First-principles data

Crystal	Space group	System	expt.	Theory	Remark	Result
pyrochlore Lu2V2O7	Fd-3m	-	ordered moment 0.97 μB (powder, for V, 5 K, SQUID saturation moment per V), saturation moment per atom 0.169 μB (pyrochlore, 4.2 K)	r2SCAN+U	-	largest atomic moment 0.84 μB; magnetisation 0.19 T; lead of parallel spins over the best other order 6 meV per magnetic atom
ordered Sn0.75Ge0.25	Pna2_1, No. 33	temperature: 300, bands: hse06	-	derived from Boltzmann transport at a constant relaxation time (r2SCAN's bands fitted to HSE06's, with spin-orbit coupling), and from Boltzmann transport with scattering in proportion to the density of states (r2SCAN's bands fitted to HSE06's, with spin-orbit coupling)	-	Seebeck coefficient without doping at 300 K on which both models agree -71 μV/K
MgZrN2	R-3m, No. 166	-	-	HSE06	-	computed least direct gap 3.21 eV; density 5.24 g/cm³; energy above competing phases 10 meV/atom
ZnSb2O4	P21/c	-	-	HSE06	-	computed band gap 3.21 eV
Mg4Ni6Ge2AsO16	R3m, No. 160	-	-	r2SCAN	-	density 5.33 g/cm³; energy above competing phases 59 meV/atom; cohesive energy 4.95 eV/atom; states at Fermi level 0.31 per eV per atom
Cu2InBSe4	I-4, No. 82	-	-	r2SCAN's bands fitted to HSE06's (with spin-orbit coupling)	-	band gap of the bands used, in HSE06 with spin-orbit coupling 1.63 eV
LaAuO2	R-3m, No. 166	-	-	r2SCAN	-	bulk modulus 106 GPa
Bi2SeS2	R-3m, No. 166	-	-	r2SCAN	-	formation energy -0.39 eV/atom
(10-13)-oriented K2GeH3 surface	P3m1, No. 156	-	-	r2SCAN	perhaps lowered by a distortion	surface energy 0.24 J/m2
AuGe	Cmmm, No. 65	spin polarization neglected	-	r2SCAN	-	computed band gap 0.00 eV
MgGe2F6	Pmn2_1, No. 31	-	-	r2SCAN+rVV10	-	formation energy -2.76 eV/atom
SrWSiN4	P6_3, No. 173	-	-	DD-r2SCANH with spin-orbit coupling	-	computed band gap 4.52 eV
wurtzite HgTe	-	-	-	r2SCAN+rVV10	-	net magnetic moment 0.00 μB/atom
DyAs	Fm-3m	-	-	PBEsol	-	density 8.37 g/cm³; states at Fermi level 0.12 per eV per atom
Ti4MoAl	Cmmm, No. 65	-	-	r2SCAN	-	logarithmic mean energy of the phonons that couple in r2SCAN 18.2 meV; London penetration depth without defects in r2SCAN 76 nm; coherence length without defects in r2SCAN 204 nm; spread of the superconducting gap over the Fermi surface in r2SCAN 37 %; product of λ and the phonons' mean square energy in r2SCAN 240 meV²
NaGeS2	R-3m, No. 166	-	-	G0W0@r2SCAN	-	narrowing of the bands at the Fermi level by G0W0 from r2SCAN 4 %; occupied bandwidth by G0W0 from r2SCAN 1.33 eV; quasiparticle weight Z at the Fermi level by G0W0 from r2SCAN 0.63
3R-LaCuO2	-	temperature: 300, grain: 50	-	HSE06	-	lattice thermal conductivity along c at 300 K by the Boltzmann equation in HSE06 25.32 W/(m K)
ZrGeO4	I41/a	temperature: 300	-	r2SCAN	-	lattice thermal conductivity in its best direction at 300 K by the Boltzmann equation in r2SCAN 14.99 W/(m K); mean lattice thermal conductivity with one isotope of each element at 300 K by the Boltzmann equation in r2SCAN 13.47 W/(m K); share of the heat-carrying phonons' scattering that is by four-phonon collisions at 300 K by the Boltzmann equation in r2SCAN 2.0 %; free path beyond which half of the heat is carried at 300 K by the Boltzmann equation in r2SCAN 35.0 nm; lattice thermal conductivity along a at 300 K by the Boltzmann equation in r2SCAN 14.99 W/(m K); lattice thermal conductivity along b at 300 K by the Boltzmann equation in r2SCAN 14.99 W/(m K)
GaO	P4_2/m, No. 84	temperature: 300	-	r2SCAN	-	lattice thermal conductivity along c at 300 K by the Boltzmann equation in r2SCAN 45.09 W/(m K)
Ca2Cu3O5	Cmmm, No. 65	-	-	r2SCAN+U	-	volume 11.8 Å³/atom
K4ZnGa12Sb4P6	I-43m, No. 217	-	-	r2SCAN	-	volume 23.4 Å³/atom
CoAlO3	R-3, No. 148	-	-	HSE06	-	computed least direct gap 4.50 eV
GeTe2	I41/acd	temperature: 300	-	r2SCAN	-	lattice thermal conductivity in its best direction at 300 K by the Boltzmann equation in r2SCAN 0.30 W/(m K); mean lattice thermal conductivity with one isotope of each element at 300 K by the Boltzmann equation in r2SCAN 0.26 W/(m K); share of the heat-carrying phonons' scattering that is by four-phonon collisions at 300 K by the Boltzmann equation in r2SCAN 21.3 %; free path beyond which half of the heat is carried at 300 K by the Boltzmann equation in r2SCAN 6.9 nm; lattice thermal conductivity along a at 300 K by the Boltzmann equation in r2SCAN 0.23 W/(m K); lattice thermal conductivity along b at 300 K by the Boltzmann equation in r2SCAN 0.23 W/(m K)
LiSc2O3	P-3m1, No. 164	-	-	PBEsol	-	logarithmic mean energy of the phonons that couple 21.3 meV; London penetration depth without defects 75 nm; coherence length without defects 22 nm; spread of the superconducting gap over the Fermi surface 54 %; product of λ and the phonons' mean square energy 806 meV²
AlCrP2O2N4	Pmc21	(010) surface	-	r2SCAN	-	surface energy 0.82 J/m2
Ba2CdSe3	Pnma	-	-	r2SCAN+rVV10	-	net magnetic moment 0.00 μB/atom
Na2AuAs	Cmcm, No. 63	temperature: 300	-	r2SCAN+rVV10	-	lattice thermal conductivity along c at 300 K by the Boltzmann equation in r2SCAN 1.78 W/(m K)
ThRu4As10P2	C2/m, No. 12	-	-	r2SCAN	-	density 7.94 g/cm³; energy above competing phases 18 meV/atom; cohesive energy 4.49 eV/atom
TaW3O12(NO2)	R-3m, No. 166	-	-	r2SCAN+U	-	computed least direct gap 1.94 eV
(010)-oriented BiSc5Se4 surface	Immm, No. 71	-	-	r2SCAN	-	work function 3.00 eV
Pb2Mn2Si2O9	Pca2_1, No. 29	-	-	r2SCAN+U	-	shear modulus 46 GPa; Young's modulus 116 GPa
Mg3As2I12	P2/m	-	-	r2SCAN	-	computed Kane energy of the transition across the least direct gap 0.00 eV